[r2SCAN meta-GGA] W₃MoO₁₂ (I4mm, #107), pressurized to 9 GPa: atomic volume = 13.4 A^3/atom
[r2SCAN meta-GGA] Ca₂AuO₂Cl (R3̄m, #166), (0001) in-plane biaxial strain of -1%: atomic volume = 18.6 A^3/atom
[rev-vdW-DF2] TiMn₂Se₆ (P3̄m1, #164): atomic volume = 20.4 A^3/atom
[GGA-PBEsol] LaRuGe (P4/nmm): atomic volume = 21.4 A^3/atom
[r2SCAN meta-GGA] Zr₂AgGa₃ (R3̄m, #166): atomic volume = 17.5 A^3/atom
[HSE06 hybrid DFT] AgCuCdSiTe₄ (I4̄, #82), (001) in-plane biaxial strain of +1.6%: atomic volume = 30.2 A^3/atom
[GGA-PBEsol] Sc₂AsSb (R3̄m, #166), P2/m site ordering, fraction of unlike pairs = 50%: atomic volume = 22.1 A^3/atom
[r2SCAN meta-GGA] NiCuAl (Imma, #74), pressurized to 4.5 GPa: atomic volume = 12.0 A^3/atom
[GGA-PBEsol] Sr₂CaRuO₆ (I4/m, #87): atomic volume = 13.4 A^3/atom
[GGA-PBEsol] Fe3Al2Si (P-3m1), +2% biaxial strain in the (0001) plane: atomic volume = 11.3 A^3/atom
[GGA-PBEsol] A15 Cr₃Os: atomic volume = 12.1 A^3/atom; vs observed: volume 12.85 Å³/atom (diffraction)
[HSE06 hybrid DFT] AgIr₂Cu₂₁ (P2/m, #10): atomic volume = 12.4 A^3/atom
[PBEsol+U] Cd₃HgS₃Se (Amm2, #38): atomic volume = 25.8 A^3/atom
[PET-OMat-S (machine-learned potential)] B₅P₂Bi₂Sb (R3m, #160), (112̄0) in-plane biaxial strain of -1.2%: atomic volume = 16.3 A^3/atom
[r2SCAN+D3(BJ)] GeH₂ClI (Pna2₁, #33), pressurized to 2 GPa: atomic volume = 20.3 A^3/atom
[r2SCAN meta-GGA] Zr₄Cd (C2/m, #12): atomic volume = 22.8 A^3/atom
[GGA-PBEsol] HfB₁₂ (Fm3̄m, #225): atomic volume = 7.6 A^3/atom
[HISS] InFeGaF₆ (C2, #5): atomic volume = 16.7 A^3/atom
[HSE06+D3] C₁₈H₁₂Br₄ (P1̄, #2): atomic volume = 13.1 A^3/atom
[r2SCAN meta-GGA] Zr₂MoSi₂ (C2/m, #12): atomic volume = 17.5 A^3/atom
[HSE06 hybrid DFT] Ca₃MgC₆ (Pm, #6): atomic volume = 15.8 A^3/atom
[PET-MAD-S 1.6 (machine-learned potential)] CsNa2PO4 (I-42m): atomic volume = 15.5 A^3/atom
[r2SCAN+SOC] Mg₂RhAl₃ (R3̄m, #166): atomic volume = 16.6 A^3/atom
[GGA-PBEsol] CuGeF6 (R-3): atomic volume = 11.9 A^3/atom
[r2SCAN meta-GGA] CrPt9Ag2 (P4/mmm), spins alternating (001) planes: atomic volume = 15.4 A^3/atom
[SevenNet-l3i5 (machine-learned potential)] C38-type MnAlGe, (001) in-plane biaxial strain of -0.75%: atomic volume = 14.8 A^3/atom; vs observed: unstrained MnAlGe (P4/nmm): volume 15.15 Å³/atom (diffraction)
[HISS+SOC] Ba₂IrO₄ (I4/mmm, #139): atomic volume = 15.1 A^3/atom
[r2SCAN+D3(BJ)] GeH₃BCl₅PSi (P2₁/m, #11), pressurized to 1 GPa: atomic volume = 21.5 A^3/atom
[DFT-LDA] RbHg₂AlTe₄ (I222, #23): atomic volume = 33.8 A^3/atom
[GGA-PBEsol] Sr₂Os₄GeP₃ (Amm2, #38): atomic volume = 17.7 A^3/atom
[PET-MAD-S 1.6 (machine-learned potential)] Zr2Si (P4/nmm): atomic volume = 19.8 A^3/atom; vs observed: Zr2Si (I4/mcm): volume 19.29 Å³/atom (diffraction)
[rev-vdW-DF2] Ga2SeS (P-6m2): atomic volume = 23.4 A^3/atom